crystal; space group; system; functional; remark; calculated Eg [eV]; lab value
Ga₂Al₄P₃Sb₃; #115; -; N12-SX; -; 1.2; -
AmSb; #166; -; GGA-PBEsol; -; 0.0; -
Cs₃Au₂Cl₃IBr; #119; -; B1WC; -; 1.4; -
Cu₂O; #74; -; GGA-PBEsol; -; 0.0; Cu2O (phase not stated): band gap 2.1 eV (low temperature, from exciton series, optical absorption)
BaZrPbO5; C2/c; +1% biaxial strain in the (100) plane; vdW-DF-C09; -; 1.2; -
Ca₅Ir₃S₁₂; #189; uniaxial strain ∥ [11̄00]: -0.8%; r²SCAN; -; 0.0; -
Ni₉ZnBi₂; #123; -; GGA-PBEsol; -; 0.0; -
Be₂GeSiAs₄; #82; -; HSE; -; 1.3; -
MnS; P63mc; on the lattice of MgS; PBEsol+DMFT; -; 2.8; -
K₂NbCl₂Br₄; #12; at p = 0.5 GPa; r²SCAN; -; 0.0; -
Fe₃Se₄; #12; uniaxial strain ∥ [100]: -3%; GGA-PBEsol; -; 0.0; unstrained Fe3Se4 (C2/m): band gap 0 eV (metallic, no gap)
KCdCO3F; P-6m2; at 3 GPa; HSE06@PBE; -; 4.0; KCdCO3F (P-6m2) at ambient pressure: optical gap 5.11 eV (powder, diffuse reflectance)
MgCu₂TiTe₄; #25; -; GGA-PBEsol; -; 0.2; -
C₁₆H₂Br₂F₁₀N₄; #2; -; r2SCAN+D3(BJ); -; 2.2; -
Cs4CdZnSn2; C2/m; -; revTPSS; -; 0.5; -
ScGe₂BiTe₅; #156; (0001) in-plane biaxial strain of -3%; B1WC; -; 0.9; -
Ni₃Cu₅; #99; uniaxial strain ∥ [110]: -1%; vdW-DF-cx; -; 0.0; -
CaTeO₄; #88; -; HSE06@PBE; -; 3.9; -
Ge₁₃SiC₂; #8; under uniaxial strain of -3% in the [001] direction, other dimensions fixed; GGA-PBEsol; -; 0.0; -
C₆H₆Br₂N₂O; #2; cell parameters taken from C₆H₆I₂N₂O; N12; -; 2.8; -
Cr₄Mg; #87; -; WC; -; 0.0; -
CoAg₆Al; #123; (001) in-plane biaxial strain of +0.75%; GGA-PBEsol; -; 0.0; -
Hg₂SeTe; #121; -; GGA-PBEsol; -; 0.0; -
C₆H₅IN₂; #2; -; EV93; -; 1.1; -
B4BiAsSb2; Amm2; -0.8% biaxial strain in the (001) plane; GW (G0W0@HSE06); -; 1.0; -
C30H18; C2/c; at 2 GPa; non-SCC DFTB+LJ (tight binding); -; 1.7; -
Ta₄NbMo₅; #123; -; HSE; -; 0.0; -
VFe₂C; #33; under uniaxial strain of -2.25% in the [100] direction, other dimensions fixed; r²SCAN; doubtful; 0.0; -
PuPd2Si2; I4/mmm; +2.4% biaxial strain in the (110) plane; HSE; -; 0.0; -
Ag6Ge2O7; P21; -2% uniaxial strain along [001]; HSE; -; 1.3; -
NbNi2Ag3Al2; P3m1; -; MS-B86bl; -; 0.0; -
rhombohedral Sb2Te3; R-3m; -; evGW0@r2SCAN; -; 0.4; band gap 0.3 eV (300 K)